First-principles data

When Sr4Pd4SbAs3 (Imm2) is calculated with r²SCAN+rVV10, the volume is 24 A^3/atom.

We ran PET-MAD-S 1.6 (machine-learned potential) on CsNbS2 (P-6m2) and found that its volume is 23 A^3/atom.

We ran PBEsol on In4NP2Sb (P-4m2, No. 115) and found that its volume is 24 A^3/atom.

When In2MgBa (Fm-3m, No. 225) is calculated with PBEsol, the volume is 29 A^3/atom.

We ran rVV10 on HgGeTe (P3m1) and found that its volume is 30 A^3/atom.

When MgHfZnGa (Pmmm) is calculated with PBEsol, the volume is 17 A^3/atom.

When Mg3Cu2In (P4/mmm) is calculated with MS0, the volume is 18 A^3/atom.

When CdZn2LaMg (I-4m2, No. 119) is calculated with TM, the volume is 22 A^3/atom.

We ran r²SCAN+rVV10 on RhRu3 (Pmm2, No. 25) and found that its volume is 13 A^3/atom.

We ran r²SCAN+D4 on calcite-type MgCO3 (at p = 5 GPa) and found that its volume is 9 A^3/atom. In experiments on MgCO3 (R-3c) at ambient pressure, the volume is 9.31 Å³/atom (diffraction).

We ran BLYP on GaAlSc2N4 (C2/m, No. 12) and found that its volume is 11 A^3/atom.

When ZnScSe2 (P4/mmm) is calculated with PBEsol, the volume is 20 A^3/atom.